| Compound | Space group | Case | Theory | Remark | Result | measured |
|---|---|---|---|---|---|---|
| In3Al3N4P2 | P3m1 | neutral In-on-Al antisite (next to 3 N and 1 P), 36-atom cell, from the pure elements | PBE+D3 | - | ΔEf 0.8 eV | - |
| GeN4SiSn | Pm | Ga atom occupying a Sn lattice site (GaSn) (site 1 of 2), sublattice concentration 1/4 | LDA | doubtful: the cell isn't fully relaxed | cell spin magnetic moment 0.000 μB; maximum local spin moment 0.000 μB | - |
| sodium bisulfide | - | (100)-oriented film, roughly 11 angstroms thick, using the ordered phase's crystallographic axes, outermost sodium atoms replaced by potassium | HSE06@PBE | - | EA 0.9 eV | - |
| PbSe3Sn2 | P-3m1 | (11-20)-oriented surface, slab thickness = 8.5 Å | PBEsol | - | EA 3.8 eV | - |
| AlGaN3Sc | P3m1 | (11-20)-oriented surface, slab thickness = 6.4 Å | r2SCAN | - | calculated Eg (direct) 2.363 eV | - |
| CdZnO2 | P3m1 | (11-20) surface, 3.4 Å film | HSE06@PBE | - | calculated Eg (direct) 2.943 eV | - |
| BaAl2Te4 | I422 | (100) surface, 4.2 Å film | PET-MAD-S 1.6+D3(BJ) (machine-learned potential) | - | specific surface energy 0.3 J m⁻² | - |
| TaNbAs2 | Cm | - | r2SCAN | - | E_form -0.7 eV per atom | - |
| F2HIn | P4/mmm | Zr atom occupying an In lattice site (ZrIn), sublattice concentration 1/8 | MACE-MPA-0 (machine-learned potential) | - | energy of substitution -6.4 eV | - |
| tantalum(V) oxide | Cmmm | (010)-oriented surface, slab thickness = 19.7 Å | PBE | - | calculated Eg (direct) 1.995 eV | bulk Ta2O5 (Amm2): band gap 4.0 eV (powder, diffuse reflectance) |
| AlB4As5 | R3m | (11-20) surface, 5.3 Å film | PBEsol | - | vacuum work function 5.4 eV | - |
| ordered GaTe0.5Se0.5 | P3m1 | - | PBEsol+D3(BJ) | - | volume 26 Å3/atom | - |
| HgCd2S2Se | P3m1 | (11-20) surface, 6.3 Å film | PBE+D4 | - | valence band maximum below the vacuum level 5.6 eV | - |
| NbSiC2 | R3m | (11-20) surface, 8.0 Å film | PBEsol | - | specific surface energy 1.9 J m⁻² | - |
| Co2FeNV | Pmmm | - | PBEsol | - | ρ 7.772 g/cm3; mean NN distance 1.993 Å; mean Fe–neighbor distance (2 nearest neighbors) 1.844 Å; mean Co–neighbor distance (2 nearest neighbors) 2.200 Å | - |
| Co4Cu | Immm | - | PET-OMat-S (machine-learned potential) | - | E_form 0.1 eV per atom | - |